First-principles data

## ordered Sn0.5Si0.5C in P63mc, +1.5% axial strain in the [11-20] direction
HSE06@PBE results
theoretical smallest direct gap: 3.321 eV

## Si6Ge3CSn2 in Cm, -0.75% biaxial strain in the (001) plane
r2SCAN results
a: 16.87 Å
b-axis lattice constant: 3.868 Å
unit-cell edge length c: 7.850 Å
ρ: 4.231 g cm⁻³
average nearest-neighbour interatomic distance: 2.277 Å
minimum first-shell coordination distance d_min of Ge: 2.052 Å

## Hf3AlN in Cmcm
PBE results
atomic volume: 16.8 Å³ per atom

## PbCaNb2O6 in P4/mmm
SevenNet-l3i5 (machine-learned potential) results
lowest Γ-point phonon frequency excluding acoustic modes (imaginary reported as negative): -104.6 1/cm

## HfNbCrN3 in P3m1, +1% uniaxial strain along [0001]
AM05 results
density of electronic states g(E) within roughly 0.2 eV on either side of the Fermi level: 0.361 states/eV per atom
electron spin polarization in an energy window around EF: -7.13 %
largest atomic spin magnetic moment: 2.221 μB

## SnSi3O8 in P1
rigid-ion Morse (force field) results
remark: doubtful: it relaxed to a cell whose proportions differ from the given one's by over 8%
polycrystalline shear modulus in the Voigt-Reuss-Hill approximation: 14.32 GPa
polycrystalline Young's modulus (Hill): 38.64 GPa
ν_VRH: 0.349
longitudinal wave velocity of the polycrystalline aggregate: 5.260 km s⁻¹
speed of sound (shear waves, polycrystal): 2.534 km s⁻¹
ΘD (elastic): 309.7 K

## ScAuCdAl in F-43m
PET-OMat-S (machine-learned potential) results
incompressibility: 86 GPa

## Ta3Mo3C4 in P3m1, (0001) in-plane biaxial strain of +1.6%, no out-of-plane cell relaxation
PET-OMat-S (machine-learned potential) results
strain-induced change in total energy: 11.32 meV per atom
avg. in-plane stress (+ = tension): 8.917 GPa

## Ba2ZrTiO6 in Fm-3m, +1.6% biaxial strain in the (110) plane, other dimensions held
HSE06 results
theoretical E_gap: 3.76 eV
experimental value: unstrained Ba2ZrTiO6 (alloy, Pm-3m): band gap 3.3 eV (diffuse reflectance)

## HfWO5 in Pmn21, under biaxial strain of +1% in the (100) plane
MACE-MPA-0 (machine-learned potential) results
strain-induced change in total energy: 3.043 meV per atom
avg. in-plane stress (+ = tension): 3.230 GPa

## anti-Ruddlesden-Popper Ca4Sb2O in I4/mmm
PBEsol results
ΔHf: -1.68 eV/atom

## InAlO3 in C2/m
HSE06 results
theoretical E_gap: 3.86 eV

## ZrGeTe in P4/nmm
LDA results
atomic volume: 20.8 Å³ per atom
experimental value: volume 21.42 Å³/atom (diffraction)

## BaZrPb2Se7 in Imma
PBEsol results
a: 8.688 Å
b-axis lattice constant: 9.574 Å
unit-cell edge length c: 15.96 Å
ρ: 5.982 g cm⁻³
average nearest-neighbour interatomic distance: 2.815 Å
minimum first-shell coordination distance d_min of Se: 2.703 Å

## ordered Mg0.25Zn0.75Te in P3m1
PBEsol results
effective mass of electrons: 0.09 m_e

## FeNi7 in Cmmm
PET-OMat-S (machine-learned potential) results
lowest Γ-point phonon frequency excluding acoustic modes (imaginary reported as negative): 139.4 1/cm

## Hg3SeTe2 in P3m1, with the lattice vectors of Cd3SeTe2
Stillinger-Weber (force field) results
elastic stiffness coefficient c44: 13.98 GPa
ν_VRH: 0.345
longitudinal wave velocity of the polycrystalline aggregate: 2.839 km s⁻¹
speed of sound (shear waves, polycrystal): 1.380 km s⁻¹
ΘD (elastic): 145.7 K

## Ta2Nb2AsBi3 in C2, (001) in-plane biaxial strain of +2%, no out-of-plane cell relaxation
LDA results
theoretical E_gap: 0.00 eV

## Ge6Si5C in P3m1
PBEsol results
ΔHf: 0.23 eV/atom

## TiV2RuO6 in R3
HSE06 results
theoretical E_gap: 1.74 eV

## Ti2CN in R-3m, with the lattice vectors of Hf2CN
vdW-DF2 results
theoretical E_gap: 0.00 eV

## In2AlN3 in P3m1
PBEsol results
atomic volume: 13.8 Å³ per atom

## ordered In0.2Ga0.2Al0.6P in Imm2, under biaxial strain of -1.2% in the (010) plane
PET-OMat-S (machine-learned potential) results
strain-induced change in total energy: 3.127 meV per atom
avg. in-plane stress (+ = tension): -1.922 GPa

## PtCd4 in P4/nbm
PBEsol results
atomic volume: 20.9 Å³ per atom